Simulation summary

PBE+D3(BJ) run on W2Mo2Te5Se3 (space group Cm) finished: formation energy = -0.33 eV atom⁻¹
PBE run on Ge2SiN4 (space group I-42d), In atom occupying a Ge lattice site, x_In = 25% finished: total magnetic moment per cell = 1 Bohr magnetons, largest on-site spin moment = 0.174 Bohr magnetons
PBEsol+D3(BJ) run on LiAlO2 (space group P4_12_12), (001)-oriented surface, film thickness 9.4 Å finished: conduction band minimum below the vacuum level = 2.50 eV
HSE06 run on Ga4AlIn3P8 (space group Pm) finished: calculated band-gap energy = 2.08 eV
HSE06 run on CdZn2O3 (space group P3m1), neutral Zn vacancy (site 3 of 4), 48-atom cell finished: total magnetic moment per cell = 2 Bohr magnetons, largest on-site spin moment = 0.479 Bohr magnetons
PBE run on MgCd2Zn3O6 (space group P3m1), neutral Cd vacancy (site 2 of 2), periodic cell with 36 atoms (remark: doubtful: the moment doesn't fit the electron count, so bands are partly filled on this k-mesh) finished: total magnetic moment per cell = 1.751 Bohr magnetons, largest on-site spin moment = 0.383 Bohr magnetons
PET-MAD-S 1.6 (machine-learned potential) run on Nb8CN7 (space group P-3m1), neutral N vacancy (site 2 of 3), 32-atom cell, μ_i = μ_i(pure element) finished: defect formation energy = 2.10 eV
PBE run on L10 ZnPd (space group P4/mmm) finished: unit-cell edge length a = 2.912 angstrom, c-axis length = 3.409 angstrom [experiment: a = 2.899, c = 3.346 Å (diffraction)]
PBE+D3(BJ) run on BaPbH6 (space group R-3m), (11-20)-oriented surface, film thickness 10.9 Å finished: calculated smallest direct gap = 0.541 eV
PBEsol run on FeCoNi2 (space group Pmmm) finished: density of states N(E) averaged over approximately E_F ± 0.2 eV = 0.870 states/eV per atom, average v_F = 3.018 10⁵ m/s, spin polarisation of the electronic states near the Fermi level = -62.66 %, largest on-site spin moment = 2.612 Bohr magnetons
SCAN run on GaAlO3 (space group Cm) (remark: doubtful: it includes the strain energy of another functional's geometry) finished: formation energy = -2.74 eV atom⁻¹
PBEsol run on delta-AuSn (space group P63/mmc), (10-10) surface, 3.8 Å film finished: mean NN distance = 2.744 angstrom, separation of the film's two opposite outermost atomic planes = 1.912 angstrom, smallest interatomic separation = 2.744 angstrom
PBE run on ScTaMo4 (space group F-43m), neutral Mo vacancy, 24-atom cell, μ_i = μ_i(pure element) finished: defect formation energy = 2.89 eV
vdW-DF-cx run on HfWO4 (space group I-4m2), (100)-oriented surface, film thickness 8.1 Å finished: electron work function = 3.41 eV
PBE run on CsK5Cl6 (space group C2/m), Te atom occupying a Cl lattice site (next to 6 K), x_Te = 5.56% (remark: doubtful) finished: total magnetic moment per cell = 1 Bohr magnetons, largest on-site spin moment = 0.349 Bohr magnetons
SevenNet-0 (machine-learned potential) run on MgZnO2 (space group Pm), Li atom occupying a Zn lattice site (site 1 of 3), 1/6 substitution finished: energy of substitution = -0.50 eV
rev-vdW-DF2 run on W4S3Te5 (space group Pm) finished: formation energy = -0.31 eV atom⁻¹
PBE run on GeSb2Te4 (space group R-3m), Ga atom occupying a Ge lattice site, 1/4 substitution (remark: doubtful: it includes the strain energy of another functional's geometry) finished: energy of substitution = -0.31 eV
LDA run on TlF-I, atomically thin sheet, 2 ML finished: valence band maximum below the vacuum level = 5.93 eV
r2SCAN+rVV10 run on InAlAs2 (space group Ima2), neutral Al on the As site (next to 1 Al and 3 In), 32-atom cell, μ_i = μ_i(pure element) (remark: doubtful: it includes the strain energy of another functional's geometry) finished: defect formation energy = 2.87 eV
PBE run on TiCuAl2 (space group Imm2) finished: unit-cell edge length a = 2.739 angstrom, lattice parameter b = 8.871 angstrom, c-axis length = 4.969 angstrom, mass density = 4.549 g/cm^3, mean NN distance = 2.658 angstrom, smallest interatomic separation = 2.631 angstrom
r2SCAN run on PbSi5Ge4C2 (space group Cm) finished: mean bond length at the Ge site for 4-fold coordination = 2.385 angstrom, mean bond length at the C site for 4-fold coordination = 2.149 angstrom
PBEsol run on ZrSiN2O (space group Cm) finished: mean bond length at the Zr site for 4-fold coordination = 2.065 angstrom
PBEsol run on TlAs, (110) film, about 9 Å thick finished: valence band maximum below the vacuum level = 4.71 eV
PBEsol run on GaAlNP (space group P3m1), (11-20)-oriented surface, film thickness 7.0 Å finished: mean NN distance = 1.973 angstrom, separation of the film's two opposite outermost atomic planes = 6.348 angstrom, smallest interatomic separation = 1.802 angstrom
r2SCAN run on tetragonal BaO2, (001)-oriented surface, film thickness 10.3 Å finished: mean NN distance = 1.879 angstrom, separation of the film's two opposite outermost atomic planes = 8.334 angstrom, smallest interatomic separation = 1.479 angstrom
r2SCAN run on Ta3Mo3N4 (space group P4mm), (110)-oriented surface, film thickness 6.5 Å finished: density of states N(E) averaged over approximately E_F ± 0.2 eV = 0.551 states/eV per atom
PBEsol run on ScTaC2 (space group R-3m), (11-20) surface, 4.8 Å film finished: mean NN distance = 2.156 angstrom, separation of the film's two opposite outermost atomic planes = 3.153 angstrom, smallest interatomic separation = 2.108 angstrom
RPBE run on MgZn2O3 (space group P-3m1), Ag atom occupying a Mg lattice site, biaxial ε_∥ = +3% in (0001) ({111} in cubic indices), 1/4 substitution (remark: doubtful: it includes the strain energy of another functional's geometry) finished: energy of substitution = 6.14 eV
PBE run on HgZn7S8 (space group Pm) finished: V/N = 21.0 Å³ per atom
MACE-MPA-0 (machine-learned potential) run on Cd2PCl (space group R3m), (11-20)-oriented surface, film thickness 6.5 Å finished: E_surf = 0.19 J/m²
HSE06@PBE run on scheelite-type PbMoO4, (001)-oriented surface, film thickness 15.4 Å finished: valence band maximum below the vacuum level = 8.08 eV